We ran a calculation of effective masses (r2SCAN on HSE06+D3's structure, without spin-orbit coupling) on LuOI [P4/nmm] and found that its direction-averaged hole mass is 0.64 m0, its m*$_{DOS}$,e is 4.55 m0, its lightest principal electron mass is 1.59 m0, its heaviest principal electron mass is 3.52 m0, its splitting between the lowest and next conduction bands at the conduction band minimum is 0.04 eV and its m*$_{DOS}$,h is 3.21 m0.

When SrPd2In2 [I4/mmm] is calculated with DFT (PBEsol), the ΔH$_{f}$ is -0.55 eV/atom.

We ran r2SCAN+rVV10 on Cs$_{3}$PtF [Pm$\bar{3}$m, #221] and found that its total magnetic moment per atom is 0.00 μB per atom.

We ran r2SCAN meta-GGA on LiCuAl [P3m1, #156] and found that its flat-surface absorptance averaged over the solar spectrum is 32 %, its −ε′/ε″ (250 nm) is 0.87, its R at 250 nm is 57 % and its light transmittance τ$_{v}$ of a layer of thickness 10 nm under daylight illumination is 30 %.

We ran HSE06 hybrid DFT on ZnWN2 [P63mc] and found that its total magnetic moment per atom is 0.00 μB per atom.

When Sc2Mo2C3 [C2/m] is calculated with r2SCAN meta-GGA, the current spin polarisation (positive for majority spin) is 0.0 %, the minimum plasma energy ħω_p over all directions is 2.48 eV, the largest principal plasma frequency is 4.17 eV, the average product of resistivity and electron mean free path (ρ × λ) is 20.3 10⁻¹⁶ Ω m², the best-axis ρλ product is 14.3 10⁻¹⁶ Ω m² and the worst-axis ρλ product is 34.3 10⁻¹⁶ Ω m².

When ZnGa5Se6 [P-3m1] is calculated with r2SCAN+D4, the average electron effective mass is 0.17 m0.

When YPd$_{2}$Si$_{2}$ [I4/mmm, #139] is calculated with r2SCAN meta-GGA, the current spin polarisation (positive for majority spin) is 0.0 %, the minimum plasma energy ħω_p over all directions is 4.77 eV, the largest principal plasma frequency is 6.96 eV, the ρλ product is 11.2 10⁻¹⁶ Ω m², the best-axis ρλ product is 7.6 10⁻¹⁶ Ω m² and the worst-axis ρλ product is 14.7 10⁻¹⁶ Ω m².

When Al$_{2}$SnSb$_{2}$ [Pnma, #62] is calculated with HSE06+D3, the total magnetic moment per atom is 0.00 μB per atom.

We ran r2SCAN+rVV10 on LiBeN [P4/nmm, #129] and found that its total magnetic moment per atom is 0.00 μB per atom.

When AcZnSnH [P3m1, #156] is calculated with r2SCAN meta-GGA, the m$_{h}$* along the heaviest direction is 0.44 m0, the m*$_{DOS}$,h is 0.26 m0, the separation ΔE between the top valence band and the next lower band at the hole band edge is 0.00 eV, the minimum splitting between the top two valence bands near the VBM is 0.00 eV, the electron–hole directional contrast is 3.4 and the averaged effective mass of the heavier carrier type (electron or hole) is 0.44 m0.

We ran r2SCAN meta-GGA on ZrIrBe [Pnma, #62] and found that its atomic volume is 14.8 Å^3/atom.

When Na$_{2}$Sr(CO$_{3}$)$_{2}$ [P1, #1] is calculated with r2SCAN meta-GGA, the high-frequency dielectric constant is 2.47, the lowest optical phonon frequency is 83 cm⁻¹, the ω$_{max}$(Γ) with LO–TO splitting is 1570 cm⁻¹ and the Pekar factor 1/ε$_{∞}$ − 1/ε_0 is 0.285.

We ran r2SCAN meta-GGA on NaN$_{3}$ [Cm, #8] and found that its total magnetic moment per atom is 0.00 μB per atom.

When Pd$_{4}$ZnAl$_{3}$ [Im$\bar{3}$m, #229] (wavelength: 633, thickness: 10) is calculated with DFT (PBEsol), the smallest eigenvalue of the plasma frequency tensor is 7.78 eV, the R at 633 nm is 78 %, the −ε′/ε″ (633 nm) is 2.50, the CIE L* is 78, the CIE a* is 13 and the b* is 38.

When delafossite LuAgO2 [R-3m] is calculated with G0W0 with spin-orbit coupling, the calculated band-gap energy is 3.90 eV.

When Li2Ti4N5 [P-3m1] is calculated with r2SCAN meta-GGA, the density is 4.56 g/cm^3, the formation energy ΔE$_{cp}$ relative to the most competing phases is 26 meV per atom, the cohesive energy (E$_{coh}$) is 5.78 eV/atom and the total DOS at the Fermi energy is 0.26 per eV per atom.

When LiCd$_{2}$SbTe [R3m, #160] is calculated with r2SCAN meta-GGA, the ΔH$_{f}$ is -0.44 eV/atom.

We ran r2SCAN+rVV10 with independent particles and G0W0's gap on Li$_{3}$PO$_{2}$S$_{2}$ [P2$_{1}$/c, #14] (gap: G0W0, wavelength: 237, thickness: 500) and found that its polarization-dependent absorption edge shift is 0.30 eV, its absorption coefficient at 237 nm is 0.00 per μm, its theoretical maximum solar cell efficiency for a film 500 nm thick is 0.0 %, its independent-particle electronic dielectric constant is 3.37 and its V-number is 45.5.

We ran r2SCAN meta-GGA on FeSbO$_{4}$ [Cmmm, #65] and found that its maximum local magnetic moment is 3.94 μB and its saturation magnetisation μ_0M_s is 0.00 T.

We ran r2SCAN+rVV10 on CsSnF3 [Pm-3m] and found that its atomic volume is 20.8 Å^3/atom. As measured, CsSnF3 (P21/c) has a volume of 22.72 Å³/atom (296 K, diffraction).

We ran r2SCAN meta-GGA on Ag2HgI4 [I-42m] and found that its ΔH$_{f}$ is -0.34 eV/atom.

We ran r2SCAN meta-GGA on CuBe$_{3}$ [I4/mmm, #139] and found that its ΔH$_{f}$ is -0.06 eV/atom.

We ran r2SCAN, of the electrons alone, at long wavelengths on NbON [I41md] and found that its linear birefringence is 0.113 and its refraction index is 2.831.